First-principles data

the Au-Li compound AuLi8 (No. 139) was studied in PET-MAD-S 1.6 (machine-learned potential), where its Voigt–Reuss–Hill shear modulus equals 12.33 GPa, its E_VRH equals 31.01 GPa, its elastic stiffness constant C11 equals 40.83 GPa, its elastic stiffness constant C12 equals 4.92 GPa, its elastic stiffness constant C13 equals 16.36 GPa and its elastic stiffness constant C33 equals 36.13 GPa.

the copper hafnium phosphide Cu2HfP2 (No. 164) was studied in HSE, where its N(E) within ~0.2 eV of E_F equals 0.077 states/eV per atom.

Within PET-OMat-S (machine-learned potential), ZnCuAgY3Mg3 (No. 174) is found to have a mean atomic volume of 22.6 Å3/atom.

Within SevenNet-0 (machine-learned potential), MgPd2Zn (Pm-3m) is found to have a bulk modulus K of 118 GPa.

the strontium gold phosphide Sr2AuP (No. 160) was studied in GGA-PBEsol, where its Voigt–Reuss–Hill shear modulus equals 16.74 GPa, its E_VRH equals 43.22 GPa, its elastic stiffness constant C11 equals 58.56 GPa, its elastic stiffness constant C12 equals 25.76 GPa and its elastic stiffness constant C13 equals 22.40 GPa.

When unstrained VPd3 (I4/mmm) is measured, the volume is 14.34 Å³/atom (diffraction). the V-Pd compound VPd3 (No. 69) (+2% biaxial strain in the (001) plane) was studied in PET-OMat-S (machine-learned potential), where its mean atomic volume equals 14.9 Å3/atom.

Within SCAN, ScB3N4 (Amm2) (Imm2 order) is found to have a mean atomic volume of 8.1 Å3/atom.

the Ni-Cd compound Ni3Cd (No. 139) (spins ferromagnetic) was studied in GGA-PBEsol, where its mean atomic volume equals 12.4 Å3/atom.

the cadmium bismuth sulfide CdBi2S4 (No. 166) (+1.5% uniaxial strain along [1-100]) was studied in r2SCAN+D3(BJ), where its directionally averaged hole effective mass (harmonic mean) equals 1.429 mₑ, its total energy per atom referenced to zero strain equals 1.244 meV/atom and its tension-positive uniaxial stress equals 1.137 GPa.

the V-Ni-Sn compound VNi2Sn (No. 11) was studied in BEEF-vdW (remark: doubtful: it includes the strain energy of another functional's geometry), where its E_form equals -0.11 eV atom⁻¹.

Ni6NAsBi2 (No. 225) was studied in MACE-MPA-0 (machine-learned potential), where its mean atomic volume equals 15.0 Å3/atom.

WAg2Ni2 (C2/m) was studied in r²SCAN, where its longest W–neighbour distance in the first coordination sphere equals 3.034 Å.

the Ti-Co-Al compound Ti2Co3Al2 (No. 160) was studied in EAM (force field) (remark: doubtful: it relaxed to a cell whose proportions differ from the given one's by over 8%), where its mean atomic volume equals 14.5 Å3/atom.

Within HSE, Al4CO4 (Cmc21) (+1% biaxial strain in the (001) plane) (remark: doubtful) is found to have a directionally averaged hole effective mass (harmonic mean) of 5.508 mₑ.

In2CuPSe2 (No. 119) was studied in r²SCAN, where its mean atomic volume equals 25.0 Å3/atom.

Within r²SCAN, the sodium manganese fluoride Na2MnF6 (No. 162) (spins alternating (0001) planes) is found to have a net magnetic moment μ of 0.00 μ_B/atom.

Within GGA-PBEsol, the titanium vanadium germanide TiVGe2 (No. 25) (+3% biaxial strain in the (100) plane) is found to have a N(E) within ~0.2 eV of E_F of 0.647 states/eV per atom, a Fermi velocity averaged over the Fermi surface of 4.014 10⁵ m/s, a total energy per atom referenced to zero strain of 18.62 meV/atom and a mean in-plane stress (negative in compression) of 7.327 GPa.

Within MS-B86bl, the hafnium vanadium silicide HfVSi (No. 129) is found to have a mean atomic volume of 15.9 Å3/atom.

Within HSE, the calcium cobalt germanide CaCoGe (No. 129) is found to have a N(E) within ~0.2 eV of E_F of 0.418 states/eV per atom.

FeZn6 (Fm-3m) was studied in r²SCAN (remark: doubtful), where its largest local magnetic moment (spin contribution) equals 2.100 Bohr magnetons.

Within SCAN+rVV10, the vanadium iron aluminum carbide V3FeAl2C2 (No. 156) is found to have a net magnetic moment μ of 0.24 μ_B/atom.

Within r²SCAN, Mg8S3Se4Te (No. 123) is found to have a density of 3.779 g cm⁻³, a mean nearest-neighbor separation of 2.627 Å, an a of 3.860 Å, a lattice parameter c of 21.66 Å and a mean bond length between the Mg site and its 6 nearest neighbours of 2.723 Å.

the Ag-Cu-In compound Ag12CuIn3 (No. 123) (+2.4% uniaxial strain along [110]) was studied in r²SCAN, where its a equals 4.207 Å, its lattice parameter c equals 16.15 Å, its density equals 9.892 g cm⁻³, its mean nearest-neighbor separation equals 2.887 Å, its shortest bond length from Cu to its first coordination sphere equals 2.794 Å and its longest Cu–neighbour distance in the first coordination sphere equals 3.006 Å.

Within TM, Ag3SiTe4 (No. 121) (on the lattice of Cu3SiTe4) is found to have a N(E) within ~0.2 eV of E_F of 0.485 states/eV per atom.